1:2 ordered perovskite barium magnesium niobate
functional: PBE0
formation enthalpy: -3.05 eV atom⁻¹

SbF3 (space group Ama2)
functional: MACE-MPA-0 (a learned potential that was trained on PBE), at its own relaxed structure and not DFT's
formation enthalpy: -2.35 eV atom⁻¹
experiment: formation enthalpy = -216.6 kcal/mol (298 K)

cubic zinc telluride
functional: r2SCAN+D3
remark: of the electrons alone, at long wavelengths
refr. index: 2.80
birefringence: 0.000
experiment: refractive index = 3.01 (cubic, point group -43m, single crystal, at 616 nm)

L21 Co2FeGe
functional: optB88-vdW
cell length a: 5.728 Å
experiment: a = 5.738 Å (Heusler)

cubic lanthanum oxide
functional: PBE
cell length a: 11.410 Å
experiment: a = 11.329 Å (cubic, powder, 298 K, minority phase in V-Fe-Ti-Cr-La alloy, 3 at% La, XRD Rietveld refinement)

anglesite (lead sulfate)
functional: r2SCAN+D4
cell length a: 8.437 Å
b lattice parameter: 5.388 Å
unit cell dimension c: 6.946 Å
experiment: a = 8.48 Å (synchrotron powder XRD, on the paper's own axes)

C15 HfV2 (space group Fd-3m)
functional: PBE+D3
orientation-averaged shear modulus G: 4.49 GPa
effective isotropic Young modulus Y: 13.3 GPa
Poisson's ratio (polycrystalline average): 0.486
second-order elastic constant C11: 163 GPa
second-order elastic constant C12: 151 GPa
second-order elastic constant C13: 151 GPa
experiment: Poisson's ratio = 0.37 (300 K, ultrasonic), C11 = 128 GPa (Laves C15, 200 K), C12 = 102 GPa (Laves C15, 200 K)

CeS (space group Fm-3m)
functional: r2SCAN+D3
formation enthalpy: -2.35 eV atom⁻¹
experiment: formation enthalpy = -459.4 kJ/mol, or -2.381 eV/atom (298 K)

molybdenum sesquisulfide (Mo2S3) (space group P2_1/m)
functional: LAK
Mo spin magnetic moment m_s: 0.51 μ_B

bismuthinite (bismuth sulfide)
functional: SCAN
V/N: 25.7 Å³ per atom
experiment: volume = 25.11 Å³/atom (diffraction)

Ni (space group Fm-3m)
functional: r2SCAN+D4
V/N: 10.4 Å³ per atom
experiment: volume = 10.94 Å³/atom (diffraction)

platinum diselenide (PtSe2) (space group P-3m1), on the r2SCAN structure
functional: r2SCANh
theoretical E_gap: 0.94 eV
experiment: PtSe2 (1T, P-3m1): band gap = 0.62 eV (film, bilayer, scanning tunneling spectroscopy)

SnP2S6 (space group R3)
functional: HSEsol
formation enthalpy: -0.34 eV atom⁻¹

lutetium nickel borocarbide (LuNi2B2C) (space group I4/mmm)
functional: vdW-DF2
K_0: 162 GPa

Na3Sn2ClF6 (space group R-3c)
functional: revPBE
theoretical E_gap: 3.66 eV
experiment: optical gap = 3.88 eV (UV-vis-NIR diffuse reflectance edge)

cubic rubidium borohydride (space group F-43m)
functional: optB88-vdW
V/N: 13.6 Å³ per atom